{"formula": "TiGe3O8", "sg": "C2/m", "case": "+1% biaxial strain in the (010) plane", "xc": "r2SCAN+rVV10", "m_e* [m0]": 1.32}
{"formula": "BaTiO3", "sg": "Amm2", "case": "-1.5% biaxial strain in the (010) plane", "xc": "MACE-MPA-0 (machine-learned potential)", "mean atomic volume [A^3/atom]": 13.2, "experiment": "unstrained BaTiO3 (Amm2): volume = 12.87 Å³/atom (diffraction)"}
{"formula": "LiHTaNbO6", "sg": "R3", "xc": "mBJ", "m_e* [m0]": 1.96}
{"formula": "Li2Rh2NiSi2", "sg": "Pbam", "xc": "PBE", "highest spin magnetic moment among all atomic sites [μB]": 0.000}